When NiRuY2 (Fm-3m) is calculated with r2SCAN meta-GGA, the volume is 19.5 Å3/atom.
When BiCaClO2 (R-3m) is calculated with r2SCAN+rVV10, the net magnetization is 0.00 μB per atom.
We ran r2SCAN+rVV10 on O5TiU (C2/c) and found that its net magnetization is 0.00 μB per atom.
We ran r2SCAN+rVV10 on cubic MgO6Pb2Te and found that its DOS effective mass of electrons mde is 0.50 m0, its effective electron mass mn* in the direction of lowest mass is 0.50 m0, its m*e along the heaviest axis is 0.50 m0, its vertical energy gap from the conduction band edge to the next band up is 3.89 eV, its valence-band DOS effective mass is 2.26 m0 and its effective hole mass mh* along the direction of smallest mass is 0.85 m0.
We ran r2SCAN meta-GGA on Rh3Th7 (P63mc) and found that its formation energy from the elements is -0.61 eV atom⁻¹. In the lab, it shows a formation enthalpy of -757.3 kJ/mol, or -0.7849 eV/atom (hexagonal, 298 K).
We ran r2SCAN+rVV10 on the (0001) surface of BN (boron nitride) (P63/mmc) and found that its surface energy γ is 0.16 J/m2.
When the (110) surface of Zn4P6N12S (I-43m) is calculated with r2SCAN meta-GGA (remark: may be polar), the surface energy γ is 2.20 J/m2.
We ran vdW-DF-cx on TlF (thallium monofluoride) (Pbcm) and found that its volume is 21.0 Å3/atom. When it is measured, the volume is 21.68 Å³/atom (diffraction).
When AsGe9 (P3m1) is calculated with r2SCAN+rVV10, the formation energy from the elements is 0.07 eV atom⁻¹.
When HfInS2 (R-3m) is calculated with r2SCAN meta-GGA, the net magnetization is 0.00 μB per atom.
When MoS2, doped with 10^20.5 cm⁻³ Nb, grown at 1100 °C with anion share 0.85 is calculated with VASP (PBEsol with hybrid band edges), the base-10 logarithm of the hole concentration per cm³ is 20.50, the acceptor ionization energy EA is 0.177 eV, the log₁₀ of the solute saturation concentration in cm⁻³ is 20.52 and the supersaturation expressed as a chemical potential difference is -0.0160 eV.
We ran r2SCAN+rVV10 on Ac2BaPd3 (Cmcm) and found that its volume is 28.5 Å3/atom.
When Ge in −1% strained Si(001) in the presence of Cl (Δμ = −0.03 eV) is calculated with r2SCAN meta-GGA, the E_surf is 0.405 J/m2, the absolute chemical potential offset from the nearest phase boundary is 0.95 eV and the E_segr is -0.0330 eV.
We ran r2SCAN+rVV10 on Ca3CdS4 (C2/m) and found that its volume is 22.1 Å3/atom.
When Nb5Te4 (I4/m) is calculated with r2SCAN meta-GGA, the volumetric mass density is 8.11 g/cm3, the energy relative to competing phases is 17 meV per atom, the cohesive energy per atom is 5.03 eV atom⁻¹ and the total density of states (TDOS) at EF is 0.57 per eV per atom.
When CuGeTe3Zr (R3m) is calculated with r2SCAN+rVV10, the volume is 26.1 Å3/atom.
When Ca2N4PbZr3 (R-3m) is calculated with r2SCAN meta-GGA, the formation energy from the elements is -1.54 eV atom⁻¹.
We ran r2SCAN meta-GGA on Co2In4Sc3 (P-6) and found that its formation energy from the elements is -0.40 eV atom⁻¹.
When Bi3Cl5O2 (P-1) is calculated with HSE06+D3, the net magnetization is 0.00 μB per atom.
When Cu5K2Te5 (Cmcm) is calculated with r2SCAN+rVV10, the volume is 25.1 Å3/atom.
When threefold vacancy beside Nb and Mg in HfO2 at Δμ(O) = −2 eV is calculated with VASP (PBEsol, Makov-Payne), the U_eff is 0.453 eV and the binding energy is 1.64 eV.
We ran r2SCAN meta-GGA on SiTeTh (Pmma) (non-spin-polarized) and found that its volumetric mass density is 7.85 g/cm3, its cohesive energy per atom is 5.31 eV atom⁻¹ and its total density of states (TDOS) at EF is 0.127 per eV per atom. In experiments on SiTeTh (tetragonal), the density is 8.07 g/cm³ (powder, calculated from X-ray cell).
When Ga4Sr (I4/mmm) is calculated with DFT (PBE), the volumetric mass density is 5.58 g/cm3, the energy relative to competing phases is -49 meV per atom, the cohesive energy per atom is 2.84 eV atom⁻¹ and the total density of states (TDOS) at EF is 0.24 per eV per atom.
When the high-k/metal gate stack of TiN over 1.8 nm HfO2 over 0.5 nm SiO2 with 3 N incorporated in the oxygen plane and 4 Re in the contact plane is calculated with DFT (PBE), the W_sep is 6.19 J/m2.
When the (0 0 1) surface of BaP2Rh2 (I4/mmm) (a different cut) is calculated with r2SCAN meta-GGA, the surface energy γ is 0.86 J/m2.
We ran HSE06 hybrid DFT on Cu15FHgLa16O15S16 (I-4) and found that its formation energy from the elements is -2.20 eV atom⁻¹.
When Cs2Mg2O12S3 (P213) is calculated with r2SCAN+rVV10, the volume is 13.5 Å3/atom.
We ran RPBE on the (11-21) surface of Dy3IrPt2Sn3 (P-62m) and found that its RPBE dissociative adsorption energy of CH4 (adjacent fragments) is 0.52 eV.
We ran PBEsol barriers and modes in the five-frequency model on Ta in the Cu matrix at −0.8 GPa and a temperature of 550 °C (remark: positive pressure is hydrostatic tension) and found that its log₁₀ solute diffusivity (cm²/s) is -14.26.
When Mg3O4Zn (I4/mmm) is calculated with r2SCAN meta-GGA, the volume is 9.4 Å3/atom.
When AuVS2 (P-6m2) is calculated with DFT (PBE), the net magnetization is 0.00 μB per atom.
We ran G0W0 with the Bethe-Salpeter equation (from r2SCAN) on CaHIO (Pnma) and found that its calculated optical bandgap at the G0W0/BSE level is 5.73 eV, its lowest G₀W₀-BSE excitation energy at Q = 0 is 5.73 eV and its calculated excitonic binding energy entering the optical bandgap is 0.41 eV.